## Pd3Ni2Au4Sb3 (P3m1, no. 156)
PBE results
density: 10.90 g/cm³
mean distance to the nearest neighbour: 2.594 Å
lattice constant a: 4.165 Å
lattice constant c: 16.12 Å
mean distance from the Ni site to its first shell of neighbours: 2.487 Å

## AlMn2ScAs (I4mm, no. 107), spins antiparallel between neighbouring (100) planes
PBEsol results
density: 5.556 g/cm³
mean distance to the nearest neighbour: 2.500 Å

## ZnAl2Se4 (Ama2)
PBE results
density: 4.143 g/cm³
mean distance to the nearest neighbour: 2.413 Å
lattice constant a: 7.957 Å
lattice constant b: 7.955 Å
lattice constant c: 11.03 Å
expt.: ZnAl2Se4 (chalcopyrite type, I-4): density 4.37 g/cm³

## SnC2O6 (C222)
PBEsol results
density: 3.657 g/cm³
mean distance to the nearest neighbour: 1.442 Å
lattice constant a: 4.437 Å
lattice constant b: 8.860 Å
lattice constant c: 5.514 Å
mean distance from the C site to its 4 nearest neighbours: 1.392 Å

## GeBiSb3Se7 (P3m1, no. 156)
r2SCAN+rVV10 results
density: 6.231 g/cm³
mean distance to the nearest neighbour: 2.822 Å
lattice constant a: 4.041 Å
lattice constant c: 22.61 Å
mean distance from the Se site to its first shell of neighbours: 2.890 Å

## VBiSe4 (P-6m2, no. 187)
PBE+D3(BJ) results
density: 6.933 g/cm³
mean distance to the nearest neighbour: 2.714 Å
lattice constant a: 3.505 Å
lattice constant c: 12.96 Å
mean distance from the Se site to its 3 nearest neighbours: 2.714 Å

## In2NP (P3m1, no. 156)
PBEsol results
density: 5.662 g/cm³
mean distance to the nearest neighbour: 2.266 Å
lattice constant a: 3.819 Å
lattice constant c: 6.377 Å
mean distance from the In site to its first shell of neighbours: 2.250 Å

## monoclinic zirconia (P2_1/c, no. 14)
PBEsol results
density: 5.878 g/cm³
mean distance to the nearest neighbour: 2.081 Å
lattice constant a: 5.124 Å
lattice constant b: 5.209 Å
lattice constant c: 5.291 Å
β of the conventional cell: 99.58 °
expt.: density 5.68 g/cm³ (α), a = 5.145, b = 5.208 Å (monoclinic (baddeleyite), on the paper's own axes)

## niningerite (magnesium sulfide)
PBE results
density: 2.628 g/cm³
mean distance to the nearest neighbour: 2.611 Å
lattice constant a: 5.223 Å
mean distance from the S site to its 6 nearest neighbours: 2.611 Å
expt.: density 2.68 g/cm³ (pycnometry), a = 5.19 Å (NaCl, 298 K)

## B1 gadolinium nitride, -1.5% equibiaxial strain in (001)
PBEsol results
density: 9.741 g/cm³
mean distance to the nearest neighbour: 2.426 Å
shortest distance from N to its first shell of neighbours: 2.426 Å
longest distance from N to its first shell of neighbours: 2.481 Å
strain normal to the (001) plane: 0.757 %
expt.: unstrained GdN (cubic, Fm-3m): density 9.1 g/cm³ (298 K)

## GeBi2Se2Te2 (Imm2, no. 44)
PBEsol results
density: 7.067 g/cm³
mean distance to the nearest neighbour: 2.763 Å
lattice constant a: 5.844 Å
lattice constant b: 6.074 Å
lattice constant c: 11.97 Å
mean distance from the Bi site to its 6 nearest neighbours: 3.027 Å

## MnNiF4 (Cmmm)
PBEsol results
density: 4.461 g/cm³
mean distance to the nearest neighbour: 2.017 Å
lattice constant a: 6.672 Å
lattice constant b: 6.722 Å
lattice constant c: 3.147 Å
mean distance from the Ni site to its 6 nearest neighbours: 2.021 Å

## stannous fluoride (P4_2/mnm, no. 136)
PBE results
remark: doubtful
density: 4.380 g/cm³
expt.: SnF2 (C2/c): density 4.85 g/cm³ (293 K)

## TaRuO4 (Cmmm)
PBEsol results
density: 8.631 g/cm³
mean distance to the nearest neighbour: 1.997 Å
lattice constant a: 6.490 Å
lattice constant b: 6.600 Å
lattice constant c: 3.108 Å
mean distance from the Ru site to its 6 nearest neighbours: 2.008 Å

## In2PSb (P-4m2, no. 115), P-4m2 configuration, 33% heteroatomic pairs
PBE results
density: 5.097 g/cm³
mean distance to the nearest neighbour: 2.703 Å
lattice constant a: 4.458 Å
lattice constant c: 25.07 Å

## MoTi (Pm-3m, no. 221)
PBE results
density: 7.542 g/cm³
mean distance to the nearest neighbour: 2.740 Å
lattice constant a: 3.164 Å
shortest distance from Mo to another atom: 2.740 Å